First-principles data

formula; symmetry; system; method; total magnetic moment per atom [Bohr magnetons per atom]; measured
LaNiO6Br; P312; spins up-up-down; r²SCAN; 0.07; -
hexagonal Fe₃In; P6₃/mmc, No. 194; -; GGA-PBEsol; 1.67; -
Fe7Ni; Pmmm; -1.5% biaxial strain in the (001) plane; GGA-PBEsol; 2.09; -
rhombohedral KTmSe₂; R3̄m, No. 166; -; GGA-PBEsol; 0.47; saturation moment per atom = 1.55 μB (in a saturating field, along c, 2 K, isothermal magnetization)